Simulation summary

| Crystal | Symmetry | Case | Functional | Remark | Result | measured |
|---|---|---|---|---|---|---|
| ordered AlAs0.4Sb0.6 | R-3m, no. 166 | - | r2SCAN meta-GGA | - | lattice constant a 3.849 Å; lattice constant c 49.80 Å; density 5.067 g/cm³; mean distance to the nearest neighbour 2.723 Å; shortest distance from Sb to its first shell of neighbours 2.827 Å; longest distance from Sb to its first shell of neighbours 2.899 Å | - |
| CuPt-type PdAg | - | - | r2SCAN meta-GGA | - | lattice constant a 4.502 Å; lattice constant c 5.518 Å; density 11.02 g/cm³; mean distance to the nearest neighbour 2.757 Å; mean distance from Ag to its 8 nearest neighbours 2.757 Å | - |
| GeSbSe3 | R-3, no. 148 | [1-100] axis strained uniaxially by +1% | r2SCAN+D3(BJ) | - | lattice constant a 6.815 Å; lattice constant c 20.20 Å; density 5.326 g/cm³; mean distance to the nearest neighbour 2.479 Å; shortest distance from Ge to its first shell of neighbours 2.373 Å; longest distance from Ge to its first shell of neighbours 2.375 Å | - |
| CO2 | Pnma | at 3 GPa | r2SCAN+D3(BJ) | doubtful | lattice constant a 8.561 Å; change in volume -16.31 % | - |
| Au2CuZn4 | R-3m, no. 166 | - | r2SCAN meta-GGA | - | lattice constant a 4.302 Å; lattice constant c 20.65 Å; density 10.82 g/cm³; mean distance to the nearest neighbour 2.586 Å | - |
| PrCo2B2 | I4/mmm, no. 139 | - | DFT (PBEsol) | - | lattice constant a 3.529 Å; lattice constant c 9.554 Å; density 7.825 g/cm³; mean distance to the nearest neighbour 2.167 Å; mean distance from Co to its 4 nearest neighbours 1.983 Å | a = 3.599, c = 9.951 Å |
| HfTiO4 | I41md | +1.2% uniaxial strain along [001] | HSE06 hybrid DFT | - | lattice constant a 6.641 Å; lattice constant c 6.246 Å; density 7.001 g/cm³; mean distance to the nearest neighbour 1.968 Å; shortest distance from O to its first shell of neighbours 1.930 Å; longest distance from O to its first shell of neighbours 2.091 Å | unstrained HfTiO4 (Pbcn): density = 7.21 g/cm³ |
| FeIr3 | P4/mmm, no. 123 | (110)-plane biaxial strain: +3.6% | DFT (PBEsol) | - | lattice constant a 3.807 Å; lattice constant c 3.898 Å; density 18.62 g/cm³; mean distance to the nearest neighbour 2.621 Å; shortest distance from Fe to its first shell of neighbours 2.621 Å; longest distance from Fe to its first shell of neighbours 2.761 Å | unstrained FeIr3 (chengdeite, Pm-3m): density = 19.3 g/cm³ (X-ray density) |
| InSe | C2/m, no. 12 | (100)-plane biaxial strain: -1.5% | HSE06+D3 | - | lattice constant a 11.60 Å; lattice constant b 4.012 Å; lattice constant c 5.032 Å; density 5.855 g/cm³; mean distance to the nearest neighbour 2.656 Å; shortest distance from In to its first shell of neighbours 2.656 Å | unstrained InSe (phase not stated): density = 5560 kg/m³ |
| BaZn2AlSi | Fmm2 | - | r2SCAN meta-GGA | - | lattice constant a 6.310 Å; lattice constant b 6.312 Å; lattice constant c 10.77 Å; density 5.002 g/cm³; mean distance to the nearest neighbour 2.767 Å; mean distance from Si to its 5 nearest neighbours 2.613 Å | - |
| CsCl-type PdCu | - | - | r2SCAN meta-GGA | - | lattice constant a 2.983 Å; density 10.63 g/cm³; mean distance to the nearest neighbour 2.584 Å | a = 2.988 Å (CsCl type) |
| MgCd2WO6 | R3, no. 146 | - | r2SCAN meta-GGA | - | lattice constant a 5.423 Å; lattice constant c 13.66 Å; density 7.573 g/cm³; mean distance to the nearest neighbour 1.993 Å; shortest distance from W to its first shell of neighbours 1.896 Å; longest distance from W to its first shell of neighbours 1.958 Å | - |
| HgZn5S4Te2 | R3, no. 146 | - | HSE06 hybrid DFT | - | lattice constant a 7.024 Å; lattice constant c 20.00 Å; density 5.310 g/cm³; mean distance to the nearest neighbour 2.417 Å | - |
| WTiMo2Te8 | Pmm2, no. 25 | - | r2SCAN+rVV10 | - | lattice constant a 3.575 Å; lattice constant b 14.03 Å; lattice constant c 6.228 Å; density 7.675 g/cm³; mean distance to the nearest neighbour 2.729 Å; shortest distance from W to its first shell of neighbours 2.729 Å | - |
| Mg4ZnS3Se2 | R3m, no. 160 | (0001)-plane biaxial strain: -1% | r2SCAN meta-GGA | - | lattice constant a 4.003 Å; lattice constant c 49.94 Å; density 2.995 g/cm³; mean distance to the nearest neighbour 2.434 Å; shortest distance from S to its first shell of neighbours 2.331 Å; longest distance from S to its first shell of neighbours 2.452 Å | - |
| La3ZnIn2 | P4/mmm, no. 123 | (001)-plane biaxial strain: +1.5% | r2SCAN meta-GGA | - | lattice constant a 3.891 Å; lattice constant c 11.81 Å; density 6.609 g/cm³; mean distance to the nearest neighbour 3.353 Å; shortest distance from Zn to its first shell of neighbours 3.265 Å; longest distance from Zn to its first shell of neighbours 3.265 Å | - |
| GaAl3P3Sb | Cm, no. 8 | pressure: 1 GPa | HSE06 hybrid DFT | - | lattice constant a 14.74 Å; lattice constant b 3.967 Å; lattice constant c 6.863 Å; density 3.414 g/cm³; mean distance to the nearest neighbour 2.398 Å; shortest distance from Ga to its first shell of neighbours 2.419 Å | - |
| TiMo5 | Cmmm, no. 65 | - | r2SCAN meta-GGA | - | lattice constant a 4.444 Å; lattice constant b 9.460 Å; lattice constant c 4.451 Å; density 9.363 g/cm³; mean distance to the nearest neighbour 2.708 Å | - |
| YVS4 | P-1 | at 3 GPa | HSE06+D3 | - | lattice constant a 6.382 Å; lattice constant b 6.450 Å; lattice constant c 6.518 Å; density 3.362 g/cm³; mean distance to the nearest neighbour 2.206 Å; shortest distance from V to its first shell of neighbours 2.071 Å | - |
| KRbLaYTe4 | P2/m, no. 10 | (001)-plane biaxial strain: +1.6% | HSE06 hybrid DFT | - | lattice constant a 8.114 Å; lattice constant b 4.684 Å; lattice constant c 8.718 Å; density 4.549 g/cm³; mean distance to the nearest neighbour 3.280 Å; shortest distance from La to its first shell of neighbours 3.231 Å | - |
| BaCa2P2 | P-3m1, no. 164 | [11-20] axis strained uniaxially by -1.5% | r2SCAN meta-GGA | - | lattice constant a 4.767 Å; lattice constant c 7.891 Å; density 3.018 g/cm³; mean distance to the nearest neighbour 2.964 Å; shortest distance from Ba to its first shell of neighbours 3.402 Å; longest distance from Ba to its first shell of neighbours 3.450 Å | - |
| CaTe | P6_3/mmc, no. 194 | pressure: 1.5 GPa | r2SCAN meta-GGA | - | lattice constant a 4.399 Å; lattice constant c 7.560 Å; density 4.396 g/cm³; mean distance to the nearest neighbour 3.166 Å; mean distance from the Ca site to its 6 nearest neighbours 3.166 Å | CaTe (B1, Fm-3m) at ambient pressure: density = 4.33 g/cm³ |
| Ga5N3As2 | R3m, no. 160 | pressure: 5 GPa | r2SCAN meta-GGA | - | lattice constant a 3.447 Å; lattice constant c 43.29 Å; density 6.044 g/cm³; mean distance to the nearest neighbour 2.049 Å; shortest distance from Ga to its first shell of neighbours 1.914 Å; longest distance from Ga to its first shell of neighbours 2.348 Å | - |
| Mg2CdZnSe4 | I-42m, no. 121 | - | r2SCAN meta-GGA | - | lattice constant a 5.941 Å; lattice constant c 11.76 Å; density 4.340 g/cm³; mean distance to the nearest neighbour 2.515 Å; mean distance from Se to its 4 nearest neighbours 2.565 Å | - |
| NiAs-type MgSe | P6_3/mmc, no. 194 | - | r2SCAN meta-GGA | - | lattice constant a 3.841 Å; lattice constant c 6.404 Å; density 4.191 g/cm³; mean distance to the nearest neighbour 2.735 Å | MgSe (rock salt, Fm-3m): density = 4.21 g/cm³ |
| TiMoS4 | Pm | - | r2SCAN+D3(BJ) | - | lattice constant a 5.683 Å; lattice constant b 3.221 Å; lattice constant c 6.252 Å; density 4.133 g/cm³; mean distance to the nearest neighbour 2.400 Å; mean distance from Ti to its 6 nearest neighbours 2.424 Å | - |
| LiSnP | P3m1, no. 156 | - | r2SCAN+rVV10 | - | lattice constant a 3.809 Å; lattice constant c 5.293 Å; density 3.911 g/cm³; mean distance to the nearest neighbour 2.601 Å | - |
| δ-Pd2Al3 | P-3m1 | - | r2SCAN meta-GGA | - | lattice constant a 4.211 Å; lattice constant c 5.176 Å; density 6.139 g/cm³; mean distance to the nearest neighbour 2.536 Å; shortest distance from Pd to its first shell of neighbours 2.529 Å; longest distance from Pd to its first shell of neighbours 2.925 Å | a = 4.216, c = 5.166 Å (hexagonal, X-ray diffraction), density = 6.132 g/cm³ (X-ray) |
| Pd2InF8 | C2/m, no. 12 | [010] axis strained uniaxially by -1% | r2SCAN meta-GGA | - | lattice constant a 9.066 Å; lattice constant b 6.792 Å; lattice constant c 4.931 Å; density 5.318 g/cm³; mean distance to the nearest neighbour 1.969 Å; shortest distance from In to its first shell of neighbours 2.064 Å | - |
| CaLiBi | I4/mmm, no. 139 | - | r2SCAN meta-GGA | - | lattice constant a 4.500 Å; lattice constant c 16.52 Å; density 5.083 g/cm³; mean distance to the nearest neighbour 3.126 Å | - |
| In2Te | R-3m, no. 166 | pressure: 2 GPa | r2SCAN meta-GGA | - | lattice constant a 4.207 Å; lattice constant c 34.39 Å; density 6.752 g/cm³; mean distance to the nearest neighbour 3.065 Å; shortest distance from In to its first shell of neighbours 3.037 Å; longest distance from In to its first shell of neighbours 3.142 Å | In2Te (phase not stated) at ambient pressure: density = 6.47 g/cm³ |
| GaAs | Cmc2_1, no. 36 | - | r2SCAN meta-GGA | - | lattice constant a 3.996 Å; lattice constant b 6.917 Å; lattice constant c 6.588 Å; density 5.276 g/cm³; mean distance to the nearest neighbour 2.451 Å; mean distance from As to its 4 nearest neighbours 2.454 Å | GaAs (zincblende, F-43m): density = 5.35 g/cm³ (300 K) |